At the DFT-PBEsol level, Ni3In2Se2 shandite (compare: mixture) shows a volume calculated with the PBEsol functional of 16.58 Å3/atom, an E_form at the PBEsol level of -0.352 eV per atom and a highest PBEsol on-site magnetic moment of 0.00 μB. In the lab, IrGa3 (P42/mnm) shows a formation enthalpy of -165 kJ/mol, or -0.427 eV/atom (298 K, direct synthesis calorimetry). According to DFT-PBEsol, IrGa3 (P4_2/mnm) (compare: mixture) has a volume calculated with the PBEsol functional of 17.39 Å3/atom and an E_form at the PBEsol level of -0.348 eV per atom. As measured, Li3Sc(BO3)2 (P21/c) has a volume of 9.69 Å³/atom (293 K, diffraction). According to DFT-PBEsol, Li3Sc(BO3)2 (P2_1/c) (compare: elements) has a volume calculated with the PBEsol functional of 9.56 Å3/atom and an E_form at the PBEsol level of -2.648 eV per atom. When Fe2CuGe2 (Pmma) is measured, the volume is 13.39 Å³/atom (diffraction). At the DFT-PBEsol level, Fe2CuGe2 (Pmma) (compare: mixture) shows a volume calculated with the PBEsol functional of 12.69 Å3/atom, an E_form at the PBEsol level of -0.152 eV per atom and a highest PBEsol on-site magnetic moment of 1.28 μB. In experiments on CrAl3 (phase not stated), the formation enthalpy is -12 kcal/mol, or -0.13 eV/atom (298 K). According to DFT-PBEsol, CrAl3 (I4/mmm) (compare: mixture) has a volume calculated with the PBEsol functional of 14.14 Å3/atom, an E_form at the PBEsol level of -0.132 eV per atom and a highest PBEsol on-site magnetic moment of 1.72 μB. At the DFT-PBEsol level, Mg3Rh2Cu (Cmmm) (compare: elements) shows a volume calculated with the PBEsol functional of 14.66 Å3/atom and an E_form at the PBEsol level of -0.341 eV per atom.